First-principles data

Task: estimate the DFT-r2SCAN result for tetragonal Mg₂SnSiP₄(100) surface in I4̄ (11.6 Å film).
Answer: E_surf 1.05 J m-2

Q: What does DFT-r2SCAN give for a gallium-on-indium substitution (Ga_In) in tetragonal silver indium aluminum telluride Ag₂InAlTe₄ in I4̄ (1 in 5)?
A: The lattice parameter a is 6.431 angstrom, the c-axis length is 12.40 angstrom, the doped-site bond distance d_avg, averaged over the 4 nearest neighbours is 2.655 angstrom and the lattice volume change on a per-atom basis is -1.012 %.

Q: What does MACE-MPA-0 (machine-learned potential) give for a barium-on-cesium substitution (Ba_Cs) in tetragonal CsO₂ (1 in 8)?
A: The substitution energy is -2.54 eV.

Task: estimate the DFT-r2SCAN result for a neutral vacancy on the zirconium sublattice (V_Zr) (site 2 of 2) in monoclinic zirconium titanium ruthenium nitride Zr₂TiRuN₄ in P2₁/m (32-atom cell).
Answer: D(E) averaged from about 0.4 eV below to about 0.4 eV above EF 0.246 states/eV per atom

Task: estimate the DFT-r2SCAN result for orthorhombic ScTiIr intermetallic in Pnma.
Answer: lattice parameter a 6.508 angstrom, unit-cell parameter b 4.309 angstrom, c-axis length 7.766 angstrom, crystallographic density Dx 8.693 g/cm³, mean nearest-neighbour distance 2.553 angstrom and minimum atomic pair distance r_min 2.473 angstrom

Q: What does HSEsol give for the (100) surface of Sr5S4Se in C2/m (12.3 Å film)?
A: The ionization energy is 4.02 eV.

As measured, NpO2 (Fm-3m) has a volume of 13.37 Å³/atom (diffraction).
Q: What does DFT-r2SCAN give for cubic neptunium oxide NpO₂ in Fm3̄m?
A: The volume is 13.3 Å^3/atom.

Q: What does DFT-PBEsol give for orthorhombic Mn₃Fe₅Co intermetallic in Imm2?
A: The volume is 10.7 Å^3/atom.

Q: What does DFT-HSE06 give for a neutral Al vacancy (next to 1 As and 3 P) in GaAl3P2As2 in P3m1 (32-atom cell)?
A: The calculated maximum bandgap in the neighbourhood of the Fermi energy is 1.623 eV and the calculated E_LUMO − E_HOMO is 0.000 eV.

Q: What does HSE12s give for monoclinic RbHS(010) surface in P2₁/m (15.1 Å film)?
A: The EA is 1.44 eV.

Task: estimate the DFT (LDA) result for tetragonal AgZnPO₄(100) surface in I4̄ (7.7 Å film).
Answer: EA 5.21 eV

Task: estimate the DFT-PBEsol result for a neutral vacancy on the cadmium sublattice (V_Cd) (site 2 of 2) in triclinic lead cadmium mercury selenide PbCd₂Hg₂Se₅ in P1 (30-atom cell, from the pure elements).
Answer: defect formation energy 2.23 eV

Q: What does DD-r²SCANH give for Sr6TiO8 in Fm-3m?
A: The calculated maximum bandgap in the neighbourhood of the Fermi energy is 6.042 eV and the calculated E_LUMO − E_HOMO is 6.042 eV.

Task: estimate the DFT-r2SCAN result for trigonal indium tin antimonide InSnSb(112̄0) surface in P3m1 (8.6 Å film) (remark: doubtful).
Answer: D(E) averaged from about 0.2 eV below to about 0.2 eV above EF 0.265 states/eV per atom

Task: estimate the DFT-HSE06 result for a neutral vacancy on the niobium sublattice (V_Nb) (site 2 of 5) in orthorhombic TaNb₅As₃P₃ in Imm2 (48-atom cell, from the pure elements) (remark: doubtful: it includes the strain energy of another functional's geometry).
Answer: defect formation energy 4.76 eV

Task: estimate the DFT (LDA) result for a 2D sheet of triclinic magnesium bismuth fluoride MgBi₂F₁₂ in P1̄ (1 layer).
Answer: ionization energy 10.41 eV

Q: What does PET-MAD-S 1.6 (machine-learned potential) give for a neutral vacancy on the indium sublattice (V_In) (site 2 of 7) in triclinic In₇P₂Sb₅ in P1 (28-atom cell, from the pure elements)?
A: The defect formation energy is 2.93 eV.

Q: What does HSE12s give for a neutral O interstitial in V6RhCu in Pm-3 (32-atom cell)?
A: The D(E) averaged from about 0.4 eV below to about 0.4 eV above EF is 0.722 states/eV per atom.

Task: estimate the PET-MAD-S 1.6 (machine-learned potential) result for neutral antimony on the gallium site (Sb_Ga) in monoclinic niobium gallium antimonide Nb₅GaSb₂ in C2/c (32-atom cell, from the pure elements).
Answer: defect formation energy 0.97 eV

Q: What does revPBE0 give for rhombohedral Zr₆CI₁₂ in R3̄?
A: The calculated E_LUMO − E_HOMO is 1.416 eV.

Q: What does WC give for a sulfur-on-antimony substitution (S_Sb) in tetragonal barium zinc antimonide BaZn₂Sb₂ in I4/mmm (1 in 10)?
A: The D(E) averaged from about 0.4 eV below to about 0.4 eV above EF is 0.151 states/eV per atom.

Task: estimate the DFT-HSE06 result for a (100)-oriented surface of orthorhombic Ba₆Mg₂In intermetallic in Fmmm (9.1 Å film).
Answer: calculated Eg 0.00 eV

In the lab, Si0.8Ge0.2 (alloy, amorphous) shows an optical gap of 1.62 eV (film, hydrogenated (a-Si1-xGex:H), glow discharge).
Task: estimate the DFT-PBEsol result for tetragonal GeSi₄ in I4₁/amd.
Answer: calculated Eg 0.35 eV

Task: estimate the PBEsol+DMFT result for a chromium-on-indium substitution (Cr_In) in hexagonal InGaO₃ in P6₃/mmc (1 in 6).
Answer: largest lasting magnetic moment of any d shell in the paramagnetic regime 2.964 Bohr magnetons and max. d-shell μ_inst 3.094 Bohr magnetons

Task: estimate the AM05 result for monoclinic vanadium niobium oxide VNbO₄ in C2/c.
Answer: largest local magnetic moment (spin contribution) 1.629 Bohr magnetons

Q: What does DFT-PBEsol give for a lead-on-chromium substitution (Pb_Cr) in cubic Laves phase NbCr₂ (1 in 16)?
A: The substitution energy is 1.85 eV.

Q: What does DFT-r2SCAN give for a gallium-on-niobium substitution (Ga_Nb) (4-fold site) in tetragonal niobium silicide Nb₃Si₂ in P4/mbm (1 in 18)?
A: The lattice parameter a is 6.715 angstrom, the c-axis length is 3.495 angstrom, the doped-site bond distance d_avg, averaged over the 4 nearest neighbours is 2.649 angstrom and the lattice volume change on a per-atom basis is -0.770 %.

Q: What does DFT-HSE06 give for a film, in (101̄0) orientation, of magnesium cadmium sulfide MgCd₂S₃ (about 10 Å thick ({211} on the underlying cubic axes))?
A: The calculated Eg is 1.44 eV.

Q: What does optPBE-vdW give for monoclinic magnesium scandium manganese sulfide Mg₂Sc₂MnS₆(110) surface in C2/m (15.7 Å film)?
A: The largest local magnetic moment (spin contribution) is 4.273 Bohr magnetons.

Q: What does MS-B86bl give for a zinc-on-indium substitution (Zn_In) in hexagonal Sc₄InC₂S in P6̄m2 (1 in 4) (remark: doubtful: it includes the strain energy of another functional's geometry)?
A: The substitution energy is 1.03 eV.

Task: estimate the r²SCAN+D4 result for Li2MgZnN2 in R3m.
Answer: volume 9.8 Å^3/atom

Q: What does r²SCAN+SOC give for neutral tin on the strontium site (Sn_Sr) in tetragonal Sr₃Ir₄Sn₄ intermetallic in I4̄2m (33-atom cell, from the pure elements) (remark: doubtful: it includes the strain energy of another functional's geometry)?
A: The defect formation energy is 2.76 eV.